{"compound": "CoNi4Cu3 (11-20)", "space_group": "P3m1", "system": "d_slab = 3.7 Å", "method": "hybrid DFT (HSE06)", "calculated bandgap energy [eV]": 0.00}
{"compound": "hexagonal yttrium(III) oxide (10-11)", "space_group": "P-3m1", "system": "d_slab = 16.6 Å", "observed": "bulk Y2O3 (Ia-3): band gap 5.6 eV (approximate)", "method": "DFT-PBEsol", "calculated bandgap energy [eV]": 0.63}
{"compound": "SrV3O8", "space_group": "C2/m", "system": "(100) surface, 4.3 Å film", "method": "DFT-PBEsol", "calculated bandgap energy [eV]": 0.19}
{"compound": "Sr2SbBr (101)", "space_group": "I41/amd", "system": "d_slab = 11.6 Å", "method": "HISS+SOC", "calculated bandgap energy [eV]": 1.88}
{"compound": "WRu5 (10-10)", "space_group": "P-62m", "system": "d_slab = 16.3 Å", "method": "HSE12s", "calculated bandgap energy [eV]": 0.00}
{"compound": "Ca4Pd2Au", "space_group": "R-3m", "method": "r²SCAN+SOC", "calculated bandgap energy [eV]": 0.00}
{"compound": "Cs2KCrBr6 (110)", "space_group": "Fm-3m", "system": "d_slab = 15.7 Å", "method": "hybrid DFT (HSE06)", "calculated bandgap energy [eV]": 2.74}
{"compound": "RbVBr3 (10-10)", "space_group": "P63/mmc", "system": "d_slab = 19.0 Å", "method": "hybrid DFT (HSE06)", "calculated bandgap energy [eV]": 3.27}
{"compound": "In3GaNAs3 (010)", "space_group": "Cm", "system": "d_slab = 4.0 Å", "method": "HSE12s", "calculated bandgap energy [eV]": 2.43}
{"compound": "BaRh2GaAs (100)", "space_group": "I4mm", "system": "d_slab = 4.2 Å", "method": "r²SCAN+SOC", "calculated bandgap energy [eV]": 0.00}
{"compound": "TiCu5Ag3", "space_group": "Imm2", "method": "hybrid DFT (HSE06)", "calculated bandgap energy [eV]": 0.00}
{"compound": "TaPd", "space_group": "P4/mmm", "system": "(110) surface, 7.9 Å film", "method": "HISS", "calculated bandgap energy [eV]": 0.00}
{"compound": "Ag3AuIn8", "space_group": "P422", "method": "HSE03", "calculated bandgap energy [eV]": 0.00}
{"compound": "KRb3Al4As4O2", "space_group": "P1", "method": "mBEEF", "calculated bandgap energy [eV]": 2.44}
{"compound": "ordered In0.8Ga0.2P (100)", "space_group": "I-4m2", "system": "d_slab = 4.1 Å", "observed": "bulk In0.8Ga0.2P (alloy, F-43m): band gap 1.54 eV (single crystal, 300 K, direct, absorption)", "method": "HSEsol", "calculated bandgap energy [eV]": 2.18}
{"compound": "silver difluoride (AgF2)", "system": "slab model of the (010) surface, about 11 Å thick, with bromine in place of the outermost fluorine", "method": "DFT (r2SCAN)", "calculated bandgap energy [eV]": 0.00}
{"compound": "Pb2CdSeTe2 (11-20)", "space_group": "P3m1", "system": "d_slab = 4.4 Å", "method": "HISS", "calculated bandgap energy [eV]": 1.99}
{"compound": "Ta4Al2CN", "space_group": "P-3m1", "method": "HISS", "calculated bandgap energy [eV]": 0.00}
{"compound": "HfAg3 (100)", "space_group": "P4/nmm", "system": "d_slab = 9.6 Å", "method": "SG4", "calculated bandgap energy [eV]": 0.00}
{"compound": "Ca2LaFe3O9", "space_group": "P-3m1", "method": "BEEF-vdW", "calculated bandgap energy [eV]": 0.00}
{"compound": "orthorhombic AIS (100)", "system": "d_slab = 14.0 Å", "observed": "bulk AgInS2 (Pna21): band gap 1.98 eV (300 K, polarized electroreflectance)", "method": "DFT-PBEsol", "calculated bandgap energy [eV]": 0.70}
{"compound": "RaFAt (100)", "space_group": "P4/nmm", "system": "d_slab = 9.6 Å", "method": "HISS", "calculated bandgap energy [eV]": 3.91}
{"compound": "fcc platinum (001)", "system": "d_slab = 9.8 Å", "observed": "bulk Pt (Fm-3m): band gap 0 eV (a metal, no gap)", "method": "DFT-PBEsol", "calculated bandgap energy [eV]": 0.00}
{"compound": "In2GaSb3", "space_group": "C2/m", "method": "HISS", "calculated bandgap energy [eV]": 0.00}